Simulation summary

| compound | space group | case | method | remark | result | lab value |
|---|---|---|---|---|---|---|
| rhombohedral Tl3TeO3F3 | R3 | - | DFT-PBEsol | doubtful | hole mass (harmonic mean over directions) 3.739 m_e | - |
| tetragonal Co3Hf2Y | P4/mmm | - | MS2 | - | theoretical band gap 0.00 eV | - |
| Ba2BiTaO6 | R-3 | - | DFT (r2SCAN) | - | formation energy -2.82 eV/atom | - |
| NbMo | Pm-3m | - | hybrid DFT (HSE06) | - | elastic constant C44 37.63 GPa; Poisson's ratio (Hill average) 0.376; longitudinal speed of sound in a polycrystal 5.788 km/s; transverse speed of sound in a polycrystal 2.583 km/s; elastic Debye temperature 341.2 K | Nb0.5Mo0.5 (alloy, bcc, Im-3m): Debye temperature = 380 K (calorimetric) |
| tetragonal Ag5CrP | P4/mmm | - | MACE-MPA-0 (machine-learned potential) | not the ground state | elastic constant C44 28.94 GPa; Poisson's ratio (Hill average) 0.348; longitudinal speed of sound in a polycrystal 3.712 km/s; transverse speed of sound in a polycrystal 1.791 km/s; elastic Debye temperature 227.2 K | - |
| cubic PoSe3 | Im-3m | +2.25% biaxial strain in the (001) plane, other dimensions held | hybrid DFT (HSE06) | - | density of states within about 0.2 eV of the Fermi level 0.592 states/eV per atom; mean Fermi velocity 12.08 10⁵ m/s | - |
| wurtzite CdSe | P63mc | -1.2% uniaxial strain along [1-100] | hybrid DFT (HSE06) | - | theoretical band gap 1.50 eV | unstrained CdSe (P63mc): band gap = 1.7 eV (300 K) |
| Rb2CaMgSb2 | P-4m2 | - | PBEsol+D3 | - | mean electron effective mass 0.15 m_e | - |
| tetragonal Bi2InZn2 | I4/mmm | - | DFT (r2SCAN) | - | density 8.229 g/cm³; mean distance to the nearest neighbour 2.970 Å; lattice constant a 4.082 Å; lattice constant c 16.07 Å; mean distance from the Bi site to its 4 nearest neighbours 2.825 Å | - |
| rhombohedral Hg3Cd2S5 | R3m | - | DFT-PBEsol | - | volume 25.2 Å³/atom | - |
| C6H16O14 | P-1 | at 1 GPa | PET-OMAD-S+D3(BJ) (machine-learned potential) | - | volume 6.7 Å³/atom | C6H16O14 (P-1) at ambient pressure: volume = 7.50 Å³/atom (295 K, diffraction) |
| CrOCl | - | freestanding sheet, -0.5% uniaxial strain in its plane, at right angles to a shortest lattice vector | hybrid DFT (HSE06) | - | electron affinity 4.24 eV | - |
| tetragonal Ga5As2Sb3 | I-4m2 | - | GAM | - | formation energy -0.20 eV/atom | - |
| cubic RuAlO3 | Pm-3m | - | PBEsol+DMFT | - | largest lasting moment of a d shell in the paramagnet 0.538 μB; largest instantaneous moment of a d shell 1.575 μB; mass enhancement of the quasiparticles 1.500 | - |
| GeSc2Te4 | I-4m2 | - | DFT (LDA) | without LO-TO splitting | highest zone-center phonon frequency 220 cm-1 | - |
| Mg4N2Se | Cmcm | - | DFT-PBEsol | - | formation energy -0.86 eV/atom | - |
| orthorhombic Ni2CoNbSi5 | Imm2 | - | DFT (r2SCAN) | - | density of states within about 0.2 eV of the Fermi level 0.286 states/eV per atom | - |
| C4H2N4S4 | C2/c | at 3 GPa | DFT (LDA) | - | theoretical smallest direct gap 2.721 eV | - |
| SnGeGa4Se8 | R3m | - | DFT-PBEsol | - | formation energy -0.33 eV/atom | - |
| Mn2Pd3Ni | C2/m | -0.8% uniaxial strain along [010] | DFT-PBEsol | - | theoretical band gap 0.00 eV | - |
| C5H12O4 | I-4 | at 8 GPa | HSE06+D3 | - | mean electron effective mass 0.77 m_e | - |
| Y2Mn2Ga2C | C2/m | - | DFT (r2SCAN) | - | density of states within about 0.2 eV of the Fermi level 0.549 states/eV per atom; spin polarisation near the Fermi level 17.03 %; largest spin moment on one atom 3.164 μB | - |
| monoclinic SnSi3S8 | C2 | - | hybrid DFT (HSE06) | - | mean distance from the S site to its 2 nearest neighbours 2.204 Å | - |
| rhombohedral Nb2LiKSe6 | R3 | - | DFT (r2SCAN) | - | formation energy -1.04 eV/atom | - |